the Ag-Cu-Ga compound AgCu2Ga (F-43m) was studied in MACE-MPA-0 (machine-learned potential), where its average volume per atom equals 14 Å³/atom.

Within r²SCAN, W3HfO8 (P2/m) is found to have an average volume per atom of 11 Å³/atom.

the copper chromium telluride CuCrTe2 (P-4m2) was studied in PBEsol, where its average volume per atom equals 26 Å³/atom.

Within PBE, the lead titanium oxide PbTiO3 (I4/mcm) is found to have an average volume per atom of 12 Å³/atom. Experimentally, PbTiO3 (P4mm) has a volume of 12.63 Å³/atom (diffraction).

Within PBEsol, the calcium fluoride CaF2 (Pnnm) is found to have an average volume per atom of 16 Å³/atom. Experimentally, CaF2 (Fm-3m) has a volume of 13.59 Å³/atom (diffraction).

shandite-type Pd3Pb2S2 was studied in PBEsol, where its average volume per atom equals 20 Å³/atom.

Within PBE, the Fe-Pt-Pd-Ni compound Fe2PtPdNi8 (P2/m) (+3% biaxial strain in the (001) plane) is found to have an average volume per atom of 12 Å³/atom.

Within r²SCAN, KAsCO (R3m) is found to have an average volume per atom of 27 Å³/atom.

the Ag-Sn compound Ag3Sn (Fm-3m) was studied in PW91, where its average volume per atom equals 20 Å³/atom. In the lab, Ag3Sn (Pmmn) shows a volume of 18.49 Å³/atom (diffraction).

Within PBEsol, the sodium bismuth sulfide NaBiS2 (I4_1/amd) (+1% biaxial strain in the (001) plane) is found to have an average volume per atom of 23 Å³/atom.

Within PBE, the Zr-Cu-Pb compound Zr5CuPb3 (P6_3/mcm) (-1% biaxial strain in the (10-10) plane) is found to have an average volume per atom of 22 Å³/atom.

AgCu3Ni2Sn2 (Amm2) (at 4 GPa) was studied in MACE-MPA-0 (machine-learned potential), where its average volume per atom equals 14 Å³/atom.